Al<sub>4</sub>C<sub>5</sub>Hf<sub>2</sub> (#166)
functional: derived from Eliashberg theory (on r2SCAN's linear response, with PBEsol's spin-orbit correction)
depairing current density without defects: 0.00 MA/cm²

barium metavanadate (BaV<sub>2</sub>O<sub>6</sub>) (#60)
functional: HSE
calculated band gap: 3.47 eV

S<sub>6</sub>Sc<sub>5</sub> (#12)
functional: GGA-PBEsol
formation energy: -2.06 eV per atom

Ga<sub>2</sub>PdY (#63)
functional: r²SCAN
formation energy: -0.86 eV per atom

calcite-type GaBO3 (R-3c)
functional: DD-RSH-CAM with spin-orbit coupling
calculated excess of the least direct gap over the band gap by DD-RSH-CAM: 0.00 eV

BaGaK (#164), (0001) face
functional: r²SCAN
surface energy: 0.12 J/m²

Sr3AlSb3 (Cmce), pH: 7
functional: a Pourbaix diagram (r2SCAN+rVV10, with tabulated energies of ions and oxides)
driving force to decompose in water at pH 7 and 1.23 V: 5.50 eV per atom
share of its atoms other than O and H that dissolve or leave as gas at pH 7 and 1.23 V: 71 %
volume of the solids with oxygen that it turns into at pH 7 and 1.23 V, over its own: 0.3

calcium metastannate (CaSnO<sub>3</sub>) (#148)
functional: r²SCAN
calculated Kane energy of the transition across the least direct gap: 2.52 eV

NaTe<sub>2</sub>Tl<sub>3</sub> (#12)
functional: r2SCAN+rVV10
formation energy: -0.47 eV per atom

HgMg<sub>3</sub>Te<sub>4</sub> (#215)
functional: DD-r2SCANH with spin-orbit coupling
calculated band gap: 2.07 eV

AlCdSbTe (#160), (10-14) face
functional: r²SCAN
surface energy: 0.58 J/m²

Ag2HgSnTe4 (I-42m, #121)
functional: HSE06+D3
magnetic moment: 0.00 μB per atom

HgTeO3 (P-1)
functional: r2SCANh
volume: 15.8 Å³ per atom

AsInSeZn (#160)
functional: HSE06 with spin-orbit coupling, on the junction's k-mesh
calculated band gap of the junction's crystal, with spin-orbit coupling: 0.89 eV

aluminium arsenite (AlAsO<sub>3</sub>) (#62)
functional: HSE
calculated least direct gap: 4.94 eV

fergusonite erbium orthoniobate, (0 1 0) face
functional: r²SCAN
remark: 4f levels left out
ionization energy: 7.86 eV

In<sub>6</sub>O<sub>7</sub>Si<sub>2</sub> (#147)
functional: r²SCAN
bulk modulus: 27 GPa

GaSiTe (#166), temperature: 300
functional: Boltzmann equation in PET-MAD, on a structure that the potential relaxed and DFT didn't
share of the lattice thermal conductivity that is tunnelling between modes at 300 K by the Boltzmann equation in a learned potential: 0.19 %
share of the heat-carrying phonons' scattering that is by four-phonon collisions at 300 K by the Boltzmann equation in a learned potential: 14.3 %
free path beyond which half of the heat is carried at 300 K by the Boltzmann equation in a learned potential: 258.1 nm
lattice thermal conductivity along a at 300 K by the Boltzmann equation in a learned potential: 41.98 W/(m K)
lattice thermal conductivity along b at 300 K by the Boltzmann equation in a learned potential: 41.98 W/(m K)
lattice thermal conductivity along c at 300 K by the Boltzmann equation in a learned potential: 3.08 W/(m K)

CaCrP2O7 (P-1), species: O2
functional: r2SCAN+U
energy given off on taking up O2: 6.34 eV per molecule
mass that the first step takes up as O2: 3.0 %

Bi<sub>2</sub>Ge<sub>3</sub>O<sub>9</sub> (#176)
functional: r2SCAN with the gap of HSE06, with independent particles
film's extinction coefficient k at 633 nm: 0.00
film's refractive index n at 633 nm: 1.90

GeO<sub>8</sub>Zr<sub>3</sub> (#121)
functional: Boltzmann equation in r2SCAN
share of the lattice thermal conductivity that is tunnelling between modes at 300 K by the Boltzmann equation in r2SCAN: 11.00 %
ratio of the best direction's lattice thermal conductivity to the worst's at 300 K by the Boltzmann equation in r2SCAN: 1.27
lattice thermal conductivity in its worst direction at 300 K by the Boltzmann equation in r2SCAN: 3.88 W/(m K)
mean width of the phonons, as a share of their frequency, at 300 K by the Boltzmann equation in r2SCAN: 2.30 %
mean lattice thermal conductivity at 300 K by the Boltzmann equation in r2SCAN: 4.57 W/(m K)
mean lattice thermal conductivity in r2SCAN at 300 K in grains of 20 nm: 2.87 W/(m K)

PbS<sub>3</sub>Zr (#62), (1 0 3) face
functional: r2SCAN+rVV10
surface energy: 0.42 J/m²

CrHgO<sub>6</sub>Te (#15)
functional: HSE
free path beyond which half of the heat is carried at 300 K by the Boltzmann equation in HSE06: 21.9 nm
share of the heat-carrying phonons' scattering that is by four-phonon collisions at 300 K by the Boltzmann equation in HSE06: 10.0 %

NiZn<sub>3</sub> (#139)
functional: r²SCAN
magnetic moment: 0.00 μB per atom